First-principles data

MACE-MPA-0 (machine-learned potential) gives Ba$_{3}$BeN$_{2}$O in P4/mmm, tetragonal (remark: without LO-TO splitting) a maximum zone-center phonon frequency (no LO-TO splitting) of 1208 1/cm.
r²SCAN predicts that YCo$_{2}$P$_{2}$ in I4/mmm, tetragonal (-2.4% equibiaxial strain in (100)) (remark: without LO-TO splitting) has a maximum zone-center phonon frequency (no LO-TO splitting) of 430 1/cm.
vdW-DF-C09 predicts that 1T-PdSe$_{2}$ (under 2 GPa pressure) (remark: without LO-TO splitting) has a maximum zone-center phonon frequency (no LO-TO splitting) of 232 1/cm. Measurements on PdSe2 (orthorhombic puckered pentagonal layered, Pbca) at ambient pressure find a highest zone-centre phonon of 271.5 cm⁻¹ (300 K, Raman).
PET-OMat-S (machine-learned potential) predicts that LiMgHgAs in F-43m, cubic (remark: without LO-TO splitting) has a maximum zone-center phonon frequency (no LO-TO splitting) of 224 1/cm.